Calculations on MgZnCo₄S₈ in F4̄3m with DFT (r2SCAN) yield a theoretical least direct gap slope with log volume of 0.56 eV and a hydrostatic bulk modulus of 111 GPa.
In experiments on SnS (Pnma), the bulk modulus is 36.6 GPa (synchrotron powder XRD under pressure). Calculations on orthorhombic tin monosulfide in Pnma with r2SCAN+rVV10 yield a theoretical least direct gap slope with log volume of 4.46 eV and a hydrostatic bulk modulus of 30.8 GPa.
With r2SCAN+rVV10, we obtain for C₈H₉NO₄S in P1̄ a theoretical least direct gap slope with log volume of -0.06 eV and a hydrostatic bulk modulus of 11.4 GPa.
Calculations on TlScSe₂ in R3̄m with r2SCAN+rVV10 yield a theoretical least direct gap slope with log volume of 2.39 eV and a hydrostatic bulk modulus of 50.8 GPa.
With DFT (r2SCAN), we obtain for strontium yttrium niobate in C2/m a theoretical least direct gap slope with log volume of -3.03 eV and a hydrostatic bulk modulus of 147 GPa.
Calculations on SnSeS in P6₃mc with r2SCAN+rVV10 yield a theoretical least direct gap slope with log volume of 1.89 eV and a hydrostatic bulk modulus of 25.3 GPa.
Calculations on AgVO3·H2O in Pnma with r2SCAN+rVV10 yield a theoretical least direct gap slope with log volume of 0.31 eV and a hydrostatic bulk modulus of 22.0 GPa.
With r2SCAN+rVV10, we obtain for BaAgAuGeS₄ in C2 a theoretical least direct gap slope with log volume of 3.84 eV and a hydrostatic bulk modulus of 38.2 GPa.
With DFT (r2SCAN), we obtain for BaZrSiO₅ in C2/c a theoretical least direct gap slope with log volume of -2.33 eV and a hydrostatic bulk modulus of 120 GPa.
With DFT (r2SCAN), we obtain for yttrium sulfate in R3̄c a theoretical least direct gap slope with log volume of -2.78 eV and a hydrostatic bulk modulus of 40.9 GPa.
With r2SCAN+rVV10, we obtain for C₁₂H₁₁N₃ in P2₁ a theoretical least direct gap slope with log volume of 1.72 eV and a hydrostatic bulk modulus of 11.9 GPa.
With DFT (r2SCAN), we obtain for BiNb₃(PO₄)₆ in R3 a theoretical least direct gap slope with log volume of -0.41 eV and a hydrostatic bulk modulus of 55.3 GPa.
Calculations on Ho2Te3 in Fddd with r2SCAN+rVV10 (remark: 4f levels left out) yield a theoretical least direct gap slope with log volume of 4.95 eV and a hydrostatic bulk modulus of 37.0 GPa.
Calculations on LiCaBi in Pnma with r2SCAN+rVV10 yield a theoretical least direct gap slope with log volume of 3.18 eV and a hydrostatic bulk modulus of 34.2 GPa.
Calculations on Ba₃LaRu₂O₉ in P6₃/mmc with DFT (r2SCAN) yield a theoretical least direct gap slope with log volume of 2.44 eV, a log moment slope with log volume of 0.14 and a hydrostatic bulk modulus of 116 GPa.
Calculations on Ba₃Sn₂O₇ in Cmmm with r2SCAN+rVV10 yield a theoretical least direct gap slope with log volume of -3.65 eV and a hydrostatic bulk modulus of 69.7 GPa.
With r2SCAN+rVV10, we obtain for C₁₀H₆O₄ in Fdd2 a theoretical least direct gap slope with log volume of 0.88 eV and a hydrostatic bulk modulus of 14.6 GPa.
With DFT (r2SCAN), we obtain for BaGaTaO₅ in C2/c a theoretical least direct gap slope with log volume of -3.57 eV and a hydrostatic bulk modulus of 118 GPa.
Calculations on Bi₂SeS₂ in Immm with r2SCAN+rVV10 yield a theoretical least direct gap slope with log volume of 3.79 eV and a hydrostatic bulk modulus of 35.7 GPa.
Calculations on Gd₂Si₄CN₆ in P2₁/c with DFT (r2SCAN) yield a theoretical least direct gap slope with log volume of -3.50 eV, a log moment slope with log volume of 0.02 and a hydrostatic bulk modulus of 174 GPa.
Calculations on La₅Ti₄O₁₅ in P2₁/c with r2SCAN+U yield a theoretical least direct gap slope with log volume of 0.58 eV, a log moment slope with log volume of 0.40 and a hydrostatic bulk modulus of 159 GPa.
With r2SCAN+U, we obtain for La4V5Si4O22 in P-1 a theoretical least direct gap slope with log volume of -0.57 eV, a log moment slope with log volume of 0.11 and a hydrostatic bulk modulus of 163 GPa.
With r2SCAN+U, we obtain for Mg₃Fe₃(PO₄)₄ in P1 a theoretical least direct gap slope with log volume of 1.09 eV, a log moment slope with log volume of 0.01 and a hydrostatic bulk modulus of 72.1 GPa.
Calculations on C4H2CdN2O2 in C2/c with r2SCAN+rVV10 yield a theoretical least direct gap slope with log volume of -0.53 eV and a hydrostatic bulk modulus of 33.9 GPa.
Calculations on BiIn₃S₆ in P2₁/m with r2SCAN+rVV10 yield a theoretical least direct gap slope with log volume of 1.52 eV and a hydrostatic bulk modulus of 31.9 GPa.
With DFT (r2SCAN), we obtain for Ba₃Pt₂ZrO₉ in P6₃/mmc a theoretical least direct gap slope with log volume of -1.69 eV and a hydrostatic bulk modulus of 138 GPa.
With r2SCAN+rVV10, we obtain for germanium(IV) sulfate in C2/c a theoretical least direct gap slope with log volume of 0.83 eV and a hydrostatic bulk modulus of 12.3 GPa.
Calculations on CuAlTeO6 in P42nm with DFT (r2SCAN) yield a theoretical least direct gap slope with log volume of -4.29 eV, a log moment slope with log volume of -0.10 and a hydrostatic bulk modulus of 208 GPa.
With DFT (r2SCAN), we obtain for ScMgIrSn in F4̄3m a theoretical least direct gap slope with log volume of -3.38 eV and a hydrostatic bulk modulus of 128 GPa.
With DFT (r2SCAN), we obtain for Ca2BiSbO6 in R3 a theoretical least direct gap slope with log volume of -1.57 eV and a hydrostatic bulk modulus of 116 GPa.
Calculations on Tl₂SeBr₆ in I4/m with r2SCAN+rVV10 yield a theoretical least direct gap slope with log volume of 1.94 eV and a hydrostatic bulk modulus of 22.4 GPa.
Calculations on melilite-type Nd₂Be₂SiO₇ with DFT (r2SCAN) (remark: 4f levels left out) yield a theoretical least direct gap slope with log volume of -1.28 eV and a hydrostatic bulk modulus of 166 GPa.